DFT results

crystal  space group  system  method  remark  result  measured
ordered In0.75Ga0.25Se0.75S0.25  -  2D slab, +2.4% biaxial strain in its plane  revPBE+D3(BJ)  -  VBM depth below vacuum 5.89 eV  -
CTi2O6  #5  -  MACE-MPA-0+D3(BJ) (machine-learned potential)  without LO-TO splitting  maximum zone-center phonon frequency (no LO-TO splitting) 947 cm-1  -
Cu2Sn3CdO6  #99  -  PBE+D3(BJ)  -  density ρ 6.489 g cm⁻³; average nearest-neighbor distance 2.108 Å; cell parameter a 3.885 Å; unit cell dimension c 11.73 Å; Cu-site bond length averaged over the 4 nearest neighbours 1.963 Å  -
CaAgCoAs2  I-4m2  -2.25% biaxial strain in the (110) plane  GGA-PBEsol  not the ground state  magnetic moment 0.15 μB/atom  -
ordered Hf0.5Zr0.5Se2  #119  +1.5% uniaxial strain along [001]  GGA-PBEsol  -  atomic volume 25.6 Å^3/atom  -
GaInNSb  #31  -  SevenNet-0 (machine-learned potential)  without LO-TO splitting  maximum zone-center phonon frequency (no LO-TO splitting) 514 cm-1  -
InGa3B4O12  R32  -  HSE06 hybrid DFT  -  calculated minimum direct band gap 4.357 eV  -
ZnGeN2  #187  -  GGA-PBE  -  electronic density of states near the Fermi level (within about 0.2 eV) 0.383 states/eV per atom; mean magnitude of the group velocity on the Fermi surface 3.428 10⁵ m/s  -
zinc-blende ZnSe  -  -2.4% uniaxial strain along [110]  MACE-MPA-0 (machine-learned potential)  -  total energy per atom referenced to zero strain 3.232 meV per atom; uniaxial normal stress (compression negative) -1.835 GPa  -
ZnO  P42/mnm  -  PW91  -  calculated VBM–CBM gap 0.98 eV  ZnO (phase not stated): band gap = 3.4 eV (bulk, experimental value)
Zn3CaS3Se  #156  -  PET-OMat-S (machine-learned potential)  -  atomic volume 23.6 Å^3/atom  -
In3NSb2  #156  -  GGA-PBE  -  atomic volume 29.6 Å^3/atom  -
ε-In2S3  -  -  GGA-PBEsol  without LO-TO splitting  maximum zone-center phonon frequency (no LO-TO splitting) 334 cm-1  In2S3 (tetragonal defect spinel, I41/amd): highest zone-centre phonon = 367 cm⁻¹ (Raman scattering)
Al2SbBi  #6  Pm order with 44% unlike pairs  SCAN  doubtful: it includes the strain energy of another functional's geometry  ΔH_f -0.09 eV/atom  -
PtZrSi  #62  +1.5% biaxial strain in the (001) plane  GGA-PBEsol  -  total energy per atom referenced to zero strain 7.879 meV per atom; mean in-plane stress (negative in compression) 5.128 GPa  -
ordered Sc0.5In0.5N  #12  -  r2SCAN meta-GGA  doubtful: it includes the strain energy of another functional's geometry  ΔH_f -1.02 eV/atom  -
GaNiPdCu  #216  at 10 GPa  GGA-PBE  -  electronic density of states near the Fermi level (within about 0.2 eV) 0.518 states/eV per atom; mean magnitude of the group velocity on the Fermi surface 5.708 10⁵ m/s  -
Ti2NbCu3  P3m1  at 15 GPa  RPBE  -  electronic density of states near the Fermi level (within about 0.2 eV) 0.954 states/eV per atom  -
AgCoSi2  #31  -  GGA-PBEsol  -  cell parameter a 3.302 Å; unit cell dimension b 5.555 Å; unit cell dimension c 5.993 Å; density ρ 6.736 g cm⁻³; average nearest-neighbor distance 2.328 Å; min. Ag–1NN distance 2.376 Å  -
AlYN2  #166  -  GGA-PBEsol  -  calculated minimum direct band gap 2.006 eV  -
ordered Ga0.5Al0.5N  #8  +1% uniaxial strain along [010]  PBEsol+D3(BJ)  -  calculated VBM–CBM gap 2.97 eV  -
Ca3P2  #164  -  GLLB-SC  -  calculated VBM–CBM gap 2.19 eV  -
ordered Ta0.5Nb0.5As0.5P0.5  #44  +1.5% biaxial strain in the (010) plane  GGA-PBE  doubtful  electronic density of states near the Fermi level (within about 0.2 eV) 0.156 states/eV per atom  -
Sn2Ni3Sb2  #12  +1.5% uniaxial strain along [001]  DFT-LDA  -  cell parameter a 12.00 Å; unit cell dimension b 3.961 Å; unit cell dimension c 5.247 Å; density ρ 8.967 g cm⁻³; average nearest-neighbor distance 2.532 Å; min. Ni–1NN distance 2.481 Å  -